Stillinger-Weber (force field) predicts that trigonal HgZnSe2 in P3m1 (at a pressure of 1.5 GPa) has a volume per atom of 24.7 A^3/atom.
Measurements on unstrained Nb2O5 (C2/c) find a volume of 11.91 Å³/atom (diffraction). PBEsol predicts that zeta-Nb2O5 (uniaxial [100] strain of -1.5%) has a volume per atom of 11.9 A^3/atom.
BLYP predicts that orthorhombic Ca2ZrSnO6 in Amm2 has a volume per atom of 15.9 A^3/atom.
vdW-DF-C09 predicts that monoclinic TiSiN2O in Cc has a volume per atom of 14.0 A^3/atom.
When Au (Fm-3m) is measured, the volume is 16.96 Å³/atom (diffraction). r2SCAN+rVV10 gives fcc Au a volume per atom of 17.4 A^3/atom.
LDA gives rhombohedral HgGeO3 in R32 (at a pressure of 6 GPa) a volume per atom of 11.0 A^3/atom.
CHGNet 0.3.0 (machine-learned potential) predicts that rhombohedral ScFe3O6 in R3 has a volume per atom of 11.0 A^3/atom.
Experiment gives BiSBr (Pnma) a volume of 26.00 Å³/atom (diffraction). revPBE+D3(BJ) predicts that demicheleite-(Br) (BiSBr) has a volume per atom of 26.0 A^3/atom.
PBE predicts that cubic Fe7Co in Im-3m has a volume per atom of 11.6 A^3/atom.
Experimentally, Pb2SO5 (C2/m) has a volume of 15.61 Å³/atom (diffraction). PW91 predicts that Pb2SO5 in C2/m has a volume per atom of 16.3 A^3/atom.
SevenNet-l3i5 (machine-learned potential) predicts that trigonal CdHgTe2 in P3m1 has a volume per atom of 36.8 A^3/atom.
PBEsol predicts that tetragonal Al2SbAs in P-4m2 has a volume per atom of 26.0 A^3/atom.
MACE-MPA-0 (machine-learned potential) gives IrCoNiSi6 in I4mm a volume per atom of 14.0 A^3/atom.
PET-OMAD-S (machine-learned potential) predicts that orthorhombic KCNTe in Pbcm has a volume per atom of 25.2 A^3/atom.
PBEsol predicts that K2ClBr in R-3m (-2% biaxial strain in the (0001) plane) has a volume per atom of 31.8 A^3/atom.
PBE gives rhombohedral Hf2CSi in R-3m (at a pressure of 2 GPa) a volume per atom of 15.4 A^3/atom.
PBEsol gives cubic AuLiGa in F-43m a volume per atom of 18.1 A^3/atom.
PBEsol predicts that orthorhombic Ir2PtNiSi4 in Amm2 (under biaxial strain of -1.2% in the (010) plane) has a volume per atom of 13.0 A^3/atom.
PET-OMat-S+D3(BJ) (machine-learned potential) gives hexagonal In2SeS in P63mc (at a pressure of 4 GPa) a volume per atom of 25.3 A^3/atom.
revPBE gives tetragonal GeSi7 in P-4m2 (under biaxial strain of -2% in the (001) plane) a volume per atom of 20.6 A^3/atom.
PBEsol gives Pb2SeTe in P4/mmm (at 1.5 GPa) a volume per atom of 30.2 A^3/atom.
Experimentally, ScAlO3 (Pnma) at ambient pressure has a volume of 9.30 Å³/atom (293 K, diffraction). LDA gives rhombohedral ScAlO3 in R3c (at a pressure of 4 GPa) a volume per atom of 9.2 A^3/atom.
PET-OMat-S (machine-learned potential) predicts that orthorhombic Al4PSb3 in Pmm2 has a volume per atom of 27.6 A^3/atom.
PBE gives rhombohedral Fe2Co4InSb in R-3m a volume per atom of 13.5 A^3/atom.